{"compound": "KNaTa2O6", "space_group": "P4/mmm", "method": "DFT (PBE)", "lattice parameter along the a axis [Å]": 4.005, "length of lattice vector c [Å]": 8.006, "volumetric mass density [g cm⁻³]": 6.725, "mean nearest-neighbour (NN) spacing [Å]": 2.161, "distance from oxygen to the closest atom in its first coordination shell [Å]": 1.982, "maximum distance from O to its first-shell neighbors [Å]": 2.021}
{"compound": "In₂Ga₃TiSb₆", "space_group": "Pmm2", "method": "DFT (PBE)", "formation energy from the elements [eV atom⁻¹]": -0.1}
{"compound": "GeSi₂", "space_group": "Imm2", "system": "+1.6% biaxial strain in the (001) plane", "method": "DFT-LDA", "elastic strain energy [meV atom⁻¹]": 5.281, "average in-plane stress (σxx + σyy)/2 (tensile > 0) [GPa]": 2.558}
{"compound": "SrPbNb₂O₆", "space_group": "P4/mmm", "method": "SevenNet-l3i5 (machine-learned potential)", "elastic tensor component C44 [GPa]": 40.25, "Hill-averaged Poisson ratio": 0.325, "polycrystalline longitudinal sound velocity [km/s]": 5.955, "polycrystalline shear wave velocity [km/s]": 3.030, "Debye characteristic temperature from elastic data [K]": 421.8}
{"compound": "Zr₂N₂O", "space_group": "P2₁/m", "system": "started as P21/m", "method": "DFT (PBE)", "shortest Zr–X distance (X any atom) [Å]": 2.020}
{"compound": "Ta₂NbWO₈", "space_group": "P2/m", "method": "DFT (PBE)", "density of states N(E) averaged over approximately EF ± 0.4 eV [states/eV per atom]": 0.443, "energy difference ΔE with respect to the C2/m ordered configuration [meV atom⁻¹]": 2.966}
{"compound": "wurtzite MgO", "space_group": "P6₃mc", "system": "-2% biaxial strain in the (10-10) plane", "method": "DFT (PBE)", "elastic strain energy [meV atom⁻¹]": 5.053, "average in-plane stress (σxx + σyy)/2 (tensile > 0) [GPa]": -3.145}
{"compound": "Ba₂SiVS₆", "space_group": "P3̄m1", "method": "DFT-LDA", "calculated band-gap energy [eV]": 0.0}
{"compound": "VW4Si10", "space_group": "I4/mmm", "system": "at 6 GPa", "method": "DFT (PBE)", "density of states N(E) averaged over approximately EF ± 0.4 eV [states/eV per atom]": 0.206}
{"compound": "ordered In₀.₅Al₀.₅P₀.₅As₀.₅", "space_group": "Pmm2", "system": "+2% uniaxial strain along [100]", "method": "MS2", "CBM effective mass [m0]": 0.30}
{"compound": "full-Heusler Co₂CrGa", "method": "AM05", "magnetic moment per atom [μB per atom]": 0.8, "experimental value": "saturation moment per atom = 0.7525 μB"}
{"compound": "rutile SnO₂", "space_group": "P4₂/mnm", "system": "at 8 GPa", "method": "PBE+D3(BJ)", "remark": "doubtful", "G_Hill [GPa]": 64.66, "Young's modulus (Voigt–Reuss–Hill average) [GPa]": 176.8, "experimental value": "SnO2 (P42/mnm) at ambient pressure: shear modulus = 101.8 GPa (single crystal, average of measured elastic constants), Young's modulus = 263 GPa (298 K)"}